First-principles data

Formula; Space group; Functional; Result; expt.
ZnIn2SnP4; I-42m; HSE06; "calculated lowest direct bandgap 1.49 eV; bandgap calculated with spin–orbit coupling (SOC) 1.45 eV; calculated density 4.61 g cm⁻³; energy relative to competing phases 7 meV/atom"; -
tetragonal VTaO4; No. 109; r²SCAN+U; calculated lowest direct bandgap 1.36 eV; -
rhombohedral sodium bismuth sulfide (NaBiS2); No. 166; HSE06; calculated lowest direct bandgap 2.22 eV; NaBiS2 (alloy, Fm-3m): band gap 1.4 eV (nanostructure, optical absorption)
orthorhombic CdHgAsBr; No. 51; HSE06; calculated lowest direct bandgap 2.03 eV; -